In experiments on V5S8 (C2/m), the ordered moment is 1.5 μB (for V, neutron diffraction). When V5S8 (pentavanadium octasulfide) in C2/m is calculated with TM (remark: doubtful: the moment doesn't fit the electron count, so bands are partly filled on this k-mesh), the largest spin moment on one atom is 1.715 μB.